Simulation summary

Q: What does PET-OMAD-S (machine-learned potential) give for 2H-CuInO2 (P63/mmc) (-3% biaxial strain in the (0001) plane, other dimensions held)?
A: The lowest optical phonon at the zone centre (negative if imaginary) is 22.87 cm⁻¹.

Q: What does GGA-PBEsol give for Au3InSn4 (#164) (-2.25% biaxial strain parallel to (11-20))?
A: The strain normal to the (11-20) plane is 2.883 %.

Q: What does GGA-PBE give for Si3C2 (#8) (-1.6% [010] uniaxial strain)?
A: The density of states within about 0.2 eV of the Fermi level is 0.149 states/eV per atom, the energy relative to the unstrained cell is 2.814 meV/atom and the uniaxial stress, positive in tension is -4.330 GPa.

Task: estimate the GGA-PBE result for LaAl2ScO6 (P3m1).
Answer: hole mass (harmonic mean over directions) 1.348 m_e

Task: estimate the PBE+U result for TiMn3P4O16 (#6).
Answer: volume 12.5 Å³/atom

Measurements on unstrained BiB3O6 (C2) find a volume of 11.13 Å³/atom (diffraction).
Q: What does GGA-PBE give for alpha-BiB3O6 (C2) (-2.4% uniaxial strain along [001]) (remark: doubtful: it relaxed to a cell whose proportions differ from the given one's by over 8%)?
A: The volume is 12.1 Å³/atom.

Q: What does GGA-PBEsol give for TiFePt2Ni4 (#47) (constrained to the MnFePt2Ni4 lattice)?
A: The net moment is 0.62 μB/atom.

Q: What does TASK give for Cd2TeS (#115)?
A: The calculated smallest direct gap is 1.742 eV.

Q: What does GGA-PBE give for YIn2GaO6 (#146) (+1% [1-100] uniaxial strain)?
A: The volume is 12.7 Å³/atom.

Task: estimate the GGA-PBEsol result for CaFe2P2 (#139) (constrained to the BaFe2P2 lattice).
Answer: resistivity times mean free path, ρλ (along c) 31.61 10⁻¹⁶ Ω m²

As measured, BeTe (F-43m) has a band gap of 2.8 eV (indirect).
Q: What does HSE06@PBE give for B3 BeTe?
A: The calculated band gap is 2.58 eV.

Q: What does PET-MAD-S 1.6 (machine-learned potential) give for Ti4NbN5 (#166) (remark: without LO-TO splitting)?
A: The top optical phonon is 566 cm-1.

Q: What does DFT-LDA give for Ag2GaAlO4 (C2/m) (remark: doubtful: it includes the strain energy of another functional's geometry)?
A: The energy of formation is -1.76 eV/atom.

Q: What does r²SCAN give for In4GaAs5 (#160) (remark: doubtful: it includes the strain energy of another functional's geometry)?
A: The energy of formation is -0.39 eV/atom.

Q: What does PBE+U give for NaKNiF4 (I4mm) (+2.4% biaxial strain in the (001) plane)?
A: The net moment is 0.29 μB/atom.

Task: estimate the GGA-PBE result for BeCdZn6S8 (P-42m).
Answer: energy of formation -0.80 eV/atom